Computed values

At the HSE06 level, Cs6CdIn6Sn6 (space group R-3) shows a calculated energy band gap of 0.99 eV. According to r²SCAN, FeNi₂S₃ (space group P-62m, No. 189) has a calculated energy band gap of 0.75 eV. According to r²SCAN, O₆RuTiY (space group C2/m, No. 12) has a calculated energy band gap of 1.46 eV. At the r²SCAN+U level, B₂CrO₆Zn (space group R-3, No. 148) shows a calculated energy band gap of 0.20 eV. At the HSE06 level, AuO₂Sc (space group R-3m, No. 166) shows a calculated energy band gap of 2.91 eV. According to DD-r²SCANH with spin-orbit coupling, In₄Mg₂S₅Se₃ (space group P3m1, No. 156) has a calculated energy band gap of 1.48 eV. According to DD-RSH-CAM with spin-orbit coupling, Be₃Se₂Te (space group Cc, No. 9) has a calculated energy band gap of 3.18 eV. According to HSE06, GaO₄V (space group P2₁2₁2₁, No. 19) has a calculated energy band gap of 5.02 eV. According to HSE06+D3, Bi₂Se₃ (space group R-3m, No. 166) has a calculated energy band gap of 0.58 eV. In experiments on it, the band gap is 0.28 eV (tetradymite type). According to PBE0, CaO₆Ta₂ (space group P-3, No. 147) has a calculated energy band gap of 6.69 eV. In experiments on CaO6Ta2 (phase not stated), the band gap is 4.0 eV. According to r²SCAN+rVV10, Au₃Lu₃Sb₄ (space group I-43d, No. 220) has a calculated energy band gap of 0.78 eV. At the r²SCAN+rVV10 level, BiTe (space group Fm-3m) shows a calculated energy band gap of 0.00 eV. According to G0W0 with spin-orbit coupling, GeMgO₆Te (space group P312, No. 149) has a calculated energy band gap of 2.94 eV. According to GGA-PBEsol, Cu₂LuPd₂ (space group Cmmm, No. 65) has a calculated energy band gap of 0.00 eV. According to G0W0 with spin-orbit coupling, Ga₂PSb (space group I-42d, No. 122) has a calculated energy band gap of 1.54 eV. According to r²SCAN, N₂OSnZn₂ (space group I-4m2, No. 119) has a calculated energy band gap of 0.54 eV. At the HSE06+D3 level, beta-GaS (space group P6₃/mmc, No. 194) shows a calculated energy band gap of 2.18 eV. In experiments on it, the band gap is 2.55 eV (derivative of transmittance and reflectance spectra). At the r²SCAN level, Mo₃Nb₅ (space group Im-3m, No. 229) shows a calculated energy band gap of 0.00 eV. At the HSE06 level, Ge₄SSe₃ (space group P-1, No. 2) shows a calculated energy band gap of 1.47 eV. Measurements on GeS0.25Se0.75 (alloy, Pnma) find a band gap of 1.27 eV (nanostructure, diffuse reflectance). At the G0W0 with spin-orbit coupling level, MgMo₂O₇ (space group P2₁/c, No. 14) shows a calculated energy band gap of 6.68 eV. According to r²SCAN+rVV10, W2Ir3B5 (space group Amm2) has a calculated energy band gap of 0.00 eV. According to TASK, In2O (space group Pa-3) has a calculated energy band gap of 0.00 eV. According to DD-r²SCANH with spin-orbit coupling, NaO₆VW (space group Cc, No. 9) has a calculated energy band gap of 4.07 eV. According to r²SCAN0, Lu₂O₅Zr (space group Cmc2₁, No. 36) has a calculated energy band gap of 7.04 eV.